Computed values

Within optPBE-vdW, the Sb_Te defect in tin ditelluride (Pa-3) (substitution level 1/16) (remark: doubtful: the average over energy may be far from the value at the Fermi level itself, and can even change the other way) is found to have an average DOS within approximately ±0.4 eV of the Fermi level of 0.254 states/eV per atom. Ni substituting for Cu in V3Cu2 (I4/mmm) (1 in 10) was studied in DFT-r2SCAN, where its unit cell dimension a equals 3.005 Å, its unit-cell edge length c equals 13.83 Å, its mean distance between the dopant and its 14 nearest neighbours equals 2.682 Å and its relative change in mean atomic volume equals -0.415 %. The (001) surface plane of YAuSi (yttrium gold silicide) (Pnma) (7.7 Å thin film) was studied in DFT-HSE06 (remark: doubtful: it includes the strain energy of another functional's geometry), where its surface energy per unit area equals 1.6 J/m². Within optB88-vdW, the Sb_Bi defect (7-fold site) in Bi2OSF2 (Pmc21) (substitution level 1/8) is found to have a calculated largest energy gap near the Fermi level of 2.506 eV and a calculated highest occupied to lowest unoccupied eigenvalue gap of 2.506 eV. The Ge_Al defect (site 2 of 3) in intermetallic Ru7CuAl6 (P4/mmm) (8.33% Ge-doped) was studied in HSEsol, where its average DOS within approximately ±0.4 eV of the Fermi level equals 0.644 states/eV per atom. The neutral Li_i defect in Ba2UNiO6 (barium uranium nickel oxide) (Fm-3m) (40-atom supercell) was studied in PBEsol+SOC (remark: doubtful: the moment doesn't fit the electron count, so bands are partly filled on this k-mesh), where its net spin magnetisation per cell equals 8.774 μB, its largest local magnetic moment (spin contribution) equals 1.453 μB and its largest magnitude of the atomic orbital moment μ_L equals 0.286 μB. The (10-10) surface of Mg4Rh2Ag3 (P-3m1) (15.4 Å film) was studied in DFT-r2SCAN, where its work function φ equals 3.9 eV. The (010) surface of MgZn2S3 (Imm2) (5.8 Å film) was studied in sX-LDA, where its electron affinity χ equals 3.7 eV. The (001) surface plane of Ta4WC5 (tantalum tungsten carbide) (I4/mmm) (11.0 Å thin film) was studied in r²SCAN+SOC (remark: doubtful), where its work function φ equals 3.5 eV. In experiments on Cd0.5Zn0.5S0.5Se0.5 (wurtzite, P63mc), the band gap is 2.43 eV (film, 300 K, optical transmission). Within DFT-HSE06, the neutral V_Zn defect (site 3 of 3) in ordered Cd0.5Zn0.5S0.5Se0.5 (Pmm2) (24-atom supercell) is found to have a calculated largest energy gap near the Fermi level of 1.980 eV and a calculated highest occupied to lowest unoccupied eigenvalue gap of 0.000 eV. Within r²SCAN+rVV10, the (11-20) surface plane of intermetallic Ni2AuSn4 (R-3m) (6.3 Å thin film) is found to have a surface energy per unit area of 1.1 J/m². Within DFT-PBEsol, the (110) surface of La2PtN2 (I4/mmm) (10.5 Å film) is found to have a work function φ of 2.8 eV. Within v2-sregTM, TiSnS2Se2 (C2/m) is found to have an average DOS within approximately ±0.4 eV of the Fermi level of 0.281 states/eV per atom. Within r²SCAN+SOC, the Ta_Ti defect in intermetallic TiWCoPt (Pmmm) (substitution level 1/8) is found to have an average DOS within approximately ±0.4 eV of the Fermi level of 0.778 states/eV per atom. Within DFT-PBEsol, the (001) surface plane of intermetallic Mo5Al3 (I4/mcm) (4.4 Å thin film) is found to have an average DOS within approximately ±0.2 eV of the Fermi level of 0.986 states/eV per atom. The neutral Y_Mg defect in intermetallic MgYSn2 (I-42m) (32-atom cell, chemical potentials of the pure elements) was studied in TM (remark: doubtful: it includes the strain energy of another functional's geometry), where its energy of formation equals -0.8 eV.